With PBE+D3(BJ), we obtain for InOBr (Pmmn, #59) a volume of 21.6 Å³ per atom. With LDA, we obtain for C_N (site 1 of 2) in beta-Ge3N4 (P63/m, #176) (site fraction 1/16) (remark: doubtful: it includes the strain energy of another functional's geometry) a substitution energy of 3.46 eV. With PBEsol, we obtain for Pb substituting for W in Ta2WMoN4 (P-6m2) (1 in 4) (remark: doubtful: it includes the strain energy of another functional's geometry) a substitution energy of 6.63 eV. Experiment gives TiYSi (P4/nmm) a = 4.029 Å (powder X-ray diffraction). Calculations on TiYSi (P4/nmm, #129) with PBE yield a lattice constant a of 4.035 Å, a lattice constant c of 7.584 Å, a density of 4.435 g/cm³, a mean distance to the nearest neighbour of 2.790 Å and a shortest distance between two atoms of 2.701 Å. With PBEsol, we obtain for Ca3MgOF6 (Pmn21) a mean distance from Ca to its 7 nearest neighbours of 2.321 Å. Calculations on Na_K in YKF4 (R-3m, #166) (site fraction 1/4) with PBE yield a lattice constant a of 4.011 Å, a lattice constant c of 20.62 Å, a mean distance from the doped site to its 6 nearest neighbours of 2.486 Å and a change in volume per atom of -3.170 %. With LDA, we obtain for a 2D sheet of TaSe2 (P63/mmc, #194) (N = 5 layers) a cleavage energy of 0.25 J/m². Calculations on the (11-20) surface of HfSe (P-6m2) (8.7 Å film) with LDA yield a work function of 3.86 eV. Experimentally, Al3Zr (phase not stated) has a work function of 3.31 eV (1400 K, approximate). Calculations on a (100)-oriented surface of D023 Al3Zr (I4/mmm, #139) (t_film = 8.0 Å) with PBEsol yield a work function of 4.32 eV. With LDA, we obtain for a 2D sheet of SnGeSb4Te8 (C2/m, #12) (1 ML) an electron affinity of 4.22 eV. Calculations on Ge_Bi in BiNa3O4 (P2/c, #13) (site fraction 1/4) with PBEsol yield a substitution energy of -0.70 eV. Calculations on Ta2SiC (P4/mmm) with PBE yield a volume of 14.1 Å³ per atom. Calculations on Ta_Zr in ordered Zr0.5Ti0.5N (P-6m2, #187) (11.1% Ta-doped) with rev-vdW-DF2 yield a density of states within about 0.4 eV of the Fermi level of 0.341 states/eV per atom. With PBEsol, we obtain for a (100)-oriented surface of PdSeS (Pca21, #29) (t_film = 8.5 Å) an ionization potential of 5.17 eV. Calculations on Ir_Ta in TaLuO4 (P2/c, #13) (site fraction 1/4) with MACE-MPA-0+D3(BJ) (machine-learned potential) (remark: doubtful: this method may have relaxed the cell to another structure than the given one) yield a substitution energy of 8.90 eV. With SevenNet-l3i5 (machine-learned potential), we obtain for AgCoAs2 (P-3m1, #164) a lowest optical phonon at the zone centre (negative if imaginary) of 67.38 cm⁻¹. With PBE, we obtain for InGaTe2 (R-3m) a density of states within about 0.4 eV of the Fermi level of 0.369 states/eV per atom. With HSE06+D3(BJ)-ATM, we obtain for ordered AuBr0.5Cl0.5 (I41md, #109) (remark: doubtful: it includes the strain energy of another functional's geometry) an energy of mixing from AuCl and AuBr in the I41/amd structure of -1.362 meV/atom. Calculations on the (010) surface of alpha-PbF2 (Pnma) (7.7 Å film) with PBEsol yield a mean distance to the nearest neighbour of 2.325 Å, a distance between the film's outermost nuclei of 6.186 Å and a shortest distance between two atoms of 2.266 Å. Calculations on V_N^0 (next to 3 Al and 3 Ga) in AlGaSc2N4 (R3m, #160) (32-atom simulation cell) with PBE yield a mean outward shift of the defect site's first shell of neighbours of 0.060 Å and a largest shift of a host atom of 0.206 Å. Calculations on a (11-20)-oriented surface of ordered ZnS0.5Se0.5 (P3m1, #156) (t_film = 5.9 Å) with HSE06@PBE yield a calculated band gap of 3.44 eV. With PBE0@PBE, we obtain for a 2D sheet of ordered ZrS0.5Se1.5 (Cm, #8) (N = 3 layers) a calculated smallest direct gap of 2.082 eV. With GLLB-SC, we obtain for ordered Hf0.5Zr0.5Se2 (P21/m, #11) a calculated smallest direct gap of 1.457 eV. In the lab, TiO2 (anatase, I41/amd) shows an electron mass of 1 m_e (approximate). With PBE, we obtain for TiO2 (P6222, #180) a mean electron mass of 1.19 electron masses. With MACE-MPA-0 (machine-learned potential), we obtain for ordered AlSb0.5As0.5 (P-4m2, #115) a volume of 26.4 Å³ per atom. With PBEsol, we obtain for a (100)-oriented surface of Bi2MnCa (P4/nmm, #129) (t_film = 9.0 Å) (remark: not the ground state) a mean distance to the nearest neighbour of 2.837 Å, a distance between the film's outermost nuclei of 7.118 Å and a shortest distance between two atoms of 2.585 Å. With SevenNet-0 (machine-learned potential), we obtain for Ni3Cu2Al5 (C2/m, #12) a bulk modulus of 124 GPa. With HSE06@PBE, we obtain for a (001)-oriented surface of AlBiO3 (C2/m, #12) (t_film = 13.5 Å) a calculated smallest direct gap of 2.900 eV. With r2SCAN, we obtain for PbGe2SeTe2 (P3m1, #156) a lattice constant a of 4.234 Å and a lattice constant c of 11.14 Å. With PBEsol, we obtain for SnSiGeC3 (Cm, #8) a mean distance from Si to its 4 nearest neighbours of 1.937 Å and a mean distance from Ge to its 4 nearest neighbours of 2.023 Å. With PBEsol, we obtain for InGa2AlO6 (R3) a calculated widest gap near the Fermi level of 2.937 eV and a calculated gap between filled and empty levels of 2.937 eV. Calculations on a 2D sheet of ordered WS1.5Se0.5 (C2/m, #12) (N = 2 layers) with optB88-vdW yield an electron affinity of 4.35 eV.